DFT results

- Hf3ZrSe8 (P-3m1), at 1 GPa: HSE06 calculated lowest direct band-gap energy E$_{dir}$ 1.760 eV
- ScCuTe2 (P-421m): PBEsol (remark: without LO-TO splitting) ω$_{max}$(Γ) 254 cm⁻¹
- Al7 As3 P3 Sb1 (#160): r²SCAN hole effective mass (harmonic mean over directions) 0.299 m_0
- Sr6ZrO8 (Fm-3m): rigid-ion Morse (force field) volume per atom 17.7 Å³/atom
- Al2 As2 Ga1 In1 P1 Sb1 (#6): BEEF-vdW ΔE$_f$ -0.28 eV per atom
- potassium azide (KN$_3$) (#166): PET-OMat-S (machine-learned potential) bulk modulus K 16 GPa [experiment: KN3 (I4/mcm): bulk modulus = 18.6 GPa (powder, X-ray equation of state)]
- Al4 Lu1 Ti2 (#139): PBEsol+DMFT highest long-lived on-site d-electron moment in the paramagnetic (PM) phase 0.328 Bohr magnetons, largest instantaneous d-shell magnetic moment 1.680 Bohr magnetons, quasiparticle mass enhancement factor m*/m$_b$ 1.210
- CsOsF6 (R-3m): MACE-MPA-0 (machine-learned potential) volume per atom 20.8 Å³/atom
- CuInBi (P63mc): r²SCAN mean density of states in a window of roughly ±0.2 eV centred on E$_F$ 0.435 states/eV per atom
- C1 Pb1 Si6 (#111): GFN1-xTB (tight binding) mean density of states in a window of roughly ±0.2 eV centred on E$_F$ 0.387 states/eV per atom
- hafnium germanate (HfGeO$_4$) (#141): PET-OMat-S (machine-learned potential) bulk modulus K 201 GPa [experiment: HfGeO4 (I41/a): bulk modulus = 242 GPa]
- Be1 Li1 P1 (#187): LDA mean density of states in a window of roughly ±0.2 eV centred on E$_F$ 0.103 states/eV per atom
- Ta5 W1 (#164): rSCAN mean density of states in a window of roughly ±0.2 eV centred on E$_F$ 1.101 states/eV per atom
- ceria (cerium(IV) oxide) (#225), ε$_{biax}$ = +2% in the (001) plane: LDA calculated energy gap 1.70 eV [experiment: unstrained CeO2 (Fm-3m): band gap = 3.2 eV (bulk)]
- Al2 Si2 Y1 (#12): HSE03 calculated energy gap 0.00 eV [experiment: Al2 Si2 Y1 (CaAl2Si2 type, P-3m1): band gap = 0 eV (a metal, no gap)]
- In1 Sn2 Te3 (#164): PBEsol lattice constant a 4.416 Å, unit-cell parameter c 10.80 Å, ρ$_{calc}$ 6.689 g/cm3, mean nearest-neighbor separation 3.117 Å